Crystal & Space group & System & Method & Remark & Result & experimental value \\
\hline
fersmite (calcium metaniobate) & - & biaxially strained by +0.75% in the (001) plane & PBE0@PBE & - & computed lowest direct band-gap energy E_dir 6.526 eV & - \\
AgNO3 & R-3c & - & DFT (LDA) & - & single-crystal elastic constant C33 55.32 GPa; single-crystal elastic constant C44 15.19 GPa & - \\
CPH6F & - & sheet & DFT-r2SCAN & doubtful & electron affinity (EA) 1.81 eV & - \\
Sc2Y2AlN5 & R3m, No. 160 & biaxially strained by +0.75% in the (0001) plane & DFT-PBEsol & - & mean atomic volume 12.0 Å^3/atom & - \\
fcc nickel & - & - & DFT (LDA) & - & net spin moment 0.64 μB per atom & saturation moment per atom 0.616 μB (near 0 K) \\
B3 zinc monoxide & - & +3% uniaxial deformation along [111] & PET-OMat-S (machine-learned potential) & without LO-TO splitting & highest optical phonon frequency at Γ 353 cm^-1 & unstrained ZnO (P63mc): highest zone-centre phonon 551.7 cm⁻¹ (single crystal, 10 K, inelastic neutron scattering) \\
dimagnesium silicate & Fd-3m, No. 227 & +1% uniaxial deformation along [001] & HSE06@PBE & - & computed band gap 6.88 eV & unstrained Mg2SiO4 (forsterite, Pnma): band gap 7.8 eV \\
ordered Si0.5Ge0.5 & Pmm2, No. 25 & biaxially strained by +1.6% in the (001) plane & PBE0@PBE & - & computed lowest direct band-gap energy E_dir 1.545 eV & - \\
La3CrSnO8 & Cmcm, No. 63 & - & DFT-r2SCAN & - & net spin moment 0.08 μB per atom & - \\
ordered Sn0.125Ge0.125Si0.75 & Cm, No. 8 & Cm ordering, 67% unlike pairs & GFN1-xTB (tight binding) & - & energy relative to the P-42m ordering 4.745 meV per atom & - \\
Ba3Sc2O6 & I4/mmm, No. 139 & - & DFT-PBEsol & - & m_e* 1.06 mₑ & - \\
YIn2AlO6 & R3 & -0.8% uniaxial strain along [0001] & DFT-PBE & - & m_e* 0.29 mₑ & - \\
RbVCrO6 & Imma & at 2 GPa & DFT (LDA) & - & computed lowest direct band-gap energy E_dir 0.997 eV & - \\
Li2WO3 & C2/c, No. 15 & - & DFT-r2SCAN & doubtful: it includes the strain energy of another functional's geometry & formation enthalpy -2.13 eV atom⁻¹ & - \\
SbVAs2Cl2 & P3m1, No. 156 & - & PBE+D3(BJ) & - & electronic density of states near the Fermi level (within about 0.2 eV) 0.488 states/eV per atom; spin polarisation in the vicinity of the Fermi level -27.18 %; maximum spin magnetic moment on a single atom 0.600 μB & - \\
orthorhombic dicalcium silicide & - & -2% uniaxial deformation along [010] & DFT-PBEsol & - & computed band gap 0.27 eV & unstrained Ca2Si (Pnma): band gap 0.9 eV (298 K) \\
Si2CGe & R3m & -3% uniaxial strain along [0001] & GFN1-xTB (tight binding) & - & mean atomic volume 16.4 Å^3/atom & - \\
In2VPO8 & Amm2, No. 38 & - & rev-vdW-DF2 & - & mean atomic volume 13.1 Å^3/atom & - \\
chalcopyrite CGSe & - & biaxially strained by -1.5% in the (001) plane & DFT-PBE & doubtful: the gap is so narrow that the bands may be crossed or inverted & computed lowest direct band-gap energy E_dir 0.067 eV & unstrained CuGaSe2 (chalcopyrite, I-42d): band gap 1.7 eV (direct) \\
HfTi5C3N3 & Pm & - & PET-OMat-S (machine-learned potential) & - & formation enthalpy -1.36 eV atom⁻¹ & - \\
Sr2AlTaO6 & P4/mmm & +1.5% biaxial strain in the (001) plane, other dimensions held & DFT-PBE & doubtful & m_e* 0.44 mₑ & - \\
GaTe & P63mc & - & HSE06@PBE & - & computed lowest direct band-gap energy E_dir 1.084 eV & GaTe (P63/mmc): smallest direct gap 1.45 eV (film, optical transmission) \\
beta-trisilicon tetranitride & - & biaxially strained by -1% in the (0001) plane & DFT-PBE & - & reciprocal of the direction-averaged inverse hole effective mass 1.003 mₑ; direction-averaged in-plane stress σ_ip (positive for tension) -5.546 GPa & - \\
NbWMoSi6 & Fmm2, No. 42 & biaxially strained by +0.8% in the (001) plane & DFT-PBEsol & - & lattice parameter a 4.588 Å; b 7.994 Å; length of lattice vector c 13.62 Å; density ρ 7.199 g cm⁻³; average distance from each atom to its closest neighbor 2.616 Å; minimum first-shell distance around Si 2.604 Å & - \\